Calculated properties

According to WC, trigonal SrCa2Mg6N6 (P-31m, #162) has an enthalpy of formation of -1.03 eV per atom.

At the HSE06 level, WTiV2C4 (Pmm2) shows a calculated band gap of 0.00 eV.

According to HSE06, tetragonal Cd2GeSiBi4 (I-4, #82) (under 3 GPa pressure) has a volume per atom of 32.0 Å³/atom.

At the r²SCAN level, monoclinic HgYOSe (C2, #5) (remark: doubtful) shows a lowest zone-center optical phonon frequency (negative if imaginary) of 15.30 cm-1, a mean high-frequency relative permittivity of 6.910 and a direction-averaged n(0) of 2.629.

At the SCAN+rVV10 level, α-SeO2 shows an enthalpy of formation of -0.83 eV per atom. In experiments on it, the formation enthalpy is -56.33 kcal/mol (298 K).

According to TM, orthorhombic Fe3Ni3Zn2C2 (Fmmm, #69) has an average DOS within approximately ±0.4 eV of the Fermi level of 0.683 states/eV per atom, a spin polarization near the Fermi level of -5.47 % and a highest spin magnetic moment among all atomic sites of 1.935 Bohr magnetons.

According to LDA, Mg2Sn2Se3Te (Cm) (-2% biaxial strain in the (100) plane) has a calculated band gap of 0.25 eV.

According to AM05, L11 PtCu (R-3m) has a volume per atom of 13.3 Å³/atom.

At the r2SCAN+rVV10 level, Na2PbCdCl6 (R3) (+1.5% uniaxial strain along [1-100], other dimensions held) shows a calculated band gap of 3.91 eV.

At the Hartree-Fock level, trigonal Cd5ZnSe3Te3 (P3m1, #156) shows a calculated Eg^dir of 6.865 eV.

According to LDA, K2MgZn2Se4 (C2/m) has a me* of 0.18 m0.

At the HSE06 level, orthorhombic Sn4SiGe5 (Imm2, #44) (-3% biaxial strain parallel to (010), zero out-of-plane strain) shows an E_strained − E_unstrained of 24.27 meV atom⁻¹ and an average in-plane normal stress (+ tensile, − compressive) of -5.054 GPa.

At the r2SCAN+D3(BJ) level, rhombohedral SiH (R-3m, #166) shows a volume per atom of 15.7 Å³/atom. Experimentally, SiH (P-3m1) has a volume of 17.15 Å³/atom (diffraction).

At the HSE06 level, AuPd2In (P4/mmm) shows an average DOS within approximately ±0.2 eV of the Fermi level of 0.170 states/eV per atom and a ⟨vF⟩ of 7.048 10⁵ m/s.

According to GGA-PBEsol, orthorhombic Mg2Zn3S4Se (Imm2, #44) has a me* of 0.18 m0.

According to HISS, rhombohedral InBPSb (R3m, #160) has an average DOS within approximately ±0.2 eV of the Fermi level of 0.183 states/eV per atom.

At the r²SCAN level, tetragonal Ba2Sr2Ag (P4/mmm, #123) shows a ρab (phonon-limited, 300 K) of 46.45 uOhm cm, a phonon-limited electrical resistivity ρc at 300 K of 49.04 uOhm cm, a dimensionless electron–phonon coupling λel-ph of 0.227 and an electronic mean free path at T = 300 K of 7.728 nm.

According to LDA (VWN), trigonal CsIrS2 (P-3m1, #164) has a me* of 0.63 m0.

At the GGA-PBEsol level, β-PdCu (-0.5% equibiaxial strain in (111)) (remark: without LO-TO splitting) shows a highest optical phonon frequency at Γ of 229 cm-1.

At the GGA-PBEsol level, B2NP (P-4m2) shows a bulk modulus of 237 GPa.

According to PET-OMat-S (machine-learned potential), monoclinic Sc2SnS4 (C2/m, #12) has a Voigt–Reuss–Hill shear modulus of 27.23 GPa, a VRH Young's modulus of 69.67 GPa, a maximum phonon frequency at Γ (simulation cell) of 317.5 cm-1, a polycrystalline Poisson's ratio ν (Hill average) of 0.279, a vL (polycrystal) of 5.143 km/s and a polycrystalline shear wave velocity of 2.846 km/s.

According to DD-RSH-CAM+SOC, SnZn4S5 (Imm2) (on the lattice of SnZn4Se5) (remark: doubtful: the cells may differ in a second way, such as a distortion that only some of them made, so their differences needn't come from the stated change) has a calculated Eg^dir of 3.021 eV.

According to AM05, rhombohedral CsAcOSe (R3m, #160) has a me* of 0.36 m0.

At the GGA-PBEsol level, tetragonal Al2ZnGeN4 (I-4, #82) shows an enthalpy of formation of -0.87 eV per atom.